Sb3O4F (P2/c) / r2SCAN+rVV10 / density: 5.85 g/cm³ / energy above competing phases: 9 meV/atom / cohesive energy: 4.21 eV/atom
hexagonal LiF (P6₃/mmc, hexagonal) / HSE06 / theoretical least direct gap: 9.90 eV / density: 2.28 g/cm³; vs measured: LiF (Fm-3m): band gap 13.6 eV (direct); LiF (rock-salt, Fm-3m): density 2.6 g/cm³
orthorhombic CsEuInTe₃ (Cmcm, orthorhombic) / PBE / volume: 43.1 Å³/atom
Ca2Mn2AsCl5 (P-3m1) / r2SCAN+U+rVV10 / formation energy: -1.86 eV/atom
BaAuH3 (P4/mbm) / r²SCAN / volume: 14.2 Å³/atom
orthorhombic RbAuSe (Pmma, orthorhombic) / r2SCAN+rVV10 / volume: 31.1 Å³/atom; vs measured: RbAuSe (Cmcm): volume 31.76 Å³/atom (diffraction)
BaInGeH (P3m1) / HSE06 / theoretical band gap: 0.83 eV
rhombohedral CoO₂H (R3̄m, rhombohedral) / HSE06 / volume: 7.5 Å³/atom; vs measured: CoO2H (P63/mmc): volume 7.77 Å³/atom (diffraction)